Simulation summary

FeNiPt2 [P4/mmm], +0.5% (001) biaxial strain; EAM (force field); E_strained − E_unstrained: 0.225 meV/atom; half-trace of the in-plane stress tensor (compression negative): 0.553 GPa
Al2As5B2Ga [R3m]; PET-MAD-S 1.6 (machine-learned potential); polycrystalline shear modulus in the Voigt-Reuss-Hill approximation: 57.31 GPa; E_VRH: 140.5 GPa; elastic constant C11: 159.9 GPa; elastic constant C12: 43.46 GPa; elastic constant C13: 39.77 GPa; elastic constant C33: 208.1 GPa
C3N3Ti5W [P4mm]; PET-MAD-S 1.6 (machine-learned potential); polycrystalline shear modulus in the Voigt-Reuss-Hill approximation: 158.3 GPa; E_VRH: 398.1 GPa; elastic constant C11: 489.2 GPa; elastic constant C12: 223.5 GPa; elastic constant C13: 124.2 GPa; elastic constant C33: 537.8 GPa
Ba3LaO9Y3 [R3]; r2SCAN+D3(BJ)-ATM; average electronic part of the relative permittivity: 3.912; isotropically averaged refractive index n(λ → ∞): 1.978; Δn (ne − no): 0.016
Mo5Nb2Ti [I4/mmm]; PET-OMAD-S (machine-learned potential); B0: 208 GPa
C2N2Nb3Zr [P4/mmm]; PBEsol; enthalpy of formation: -1.01 eV/atom
C2MnN2SSe [Cm]; rVV10 (remark: not the ground state; without LO-TO splitting); highest optical phonon frequency at Γ: 2063 1/cm
Ca3Cl3P [Pm-3m]; r2SCAN; enthalpy of formation: -2.30 eV/atom
Ag2Au2La [I4/mmm]; PET-OMat-S (machine-learned potential); volume per atom: 22.6 Å3/atom
Al8NiPt3 [Pm-3m]; HSE06 (remark: doubtful; without LO-TO splitting); highest optical phonon frequency at Γ: 321 1/cm
wurtzite CdS [P63mc]; HLE16; calculated E_gap: 2.64 eV [measured: band gap = 2.44 eV (hexagonal (wurtzite), powder, UV-Vis diffuse reflectance)]
In2N4ScY [C2/m]; PBEsol; B0: 182 GPa
ordered Mo0.5W0.5N2 [Pmm2]; r2SCAN+rVV10+SOC; ΔH_mix relative to MoN2 (P-6m2) and WN2 (P-6m2): -1.783 meV/atom
F6KRbZr [P312]; r2SCAN; calculated minimum direct band gap: 7.720 eV
Mo4TaW3 [Pmmm]; PET-OMat-S (machine-learned potential); volume per atom: 16.2 Å3/atom
ZnCd2Al2Te6 [P1]; PBEsol; B0: 30 GPa
CaTiPd2 [P4/mmm]; HSE12; calculated E_gap: 0.00 eV
W5Nb3 [P-4m2]; PBEsol; polycrystalline shear modulus in the Voigt-Reuss-Hill approximation: 74.07 GPa; E_VRH: 202.8 GPa; elastic constant C11: 483.6 GPa; elastic constant C12: 146.0 GPa; elastic constant C13: 148.6 GPa; elastic constant C33: 463.3 GPa
Al2Pt3RhY2 [P3m1]; r2SCAN; phonon-limited in-plane resistivity ρab at 300 K: 19.05 μΩ cm; e-ph resistivity at 300 K (I ∥ c): 26.81 μΩ cm; EPC constant λ: 0.348; electronic mean free path ℓ at 300 K: 7.547 nm
Zr6WPt [I4/mmm], -0.8% uniaxial strain along [110]; AM05; density of states within about 0.2 eV of the Fermi energy: 1.150 states/eV per atom
AuMgPd2 [C2/m]; EAM (force field); volume per atom: 16.5 Å3/atom
L12 AlTi3; r2SCAN-L (remark: doubtful); ⟨vF⟩: 1.677 10⁵ m/s
Ti2InGa [P4/mmm]; r2SCAN (remark: without LO-TO splitting); highest optical phonon frequency at Γ: 262 1/cm
AuLu3Ni2 [P4/mmm]; HSE06; calculated E_gap: 0.00 eV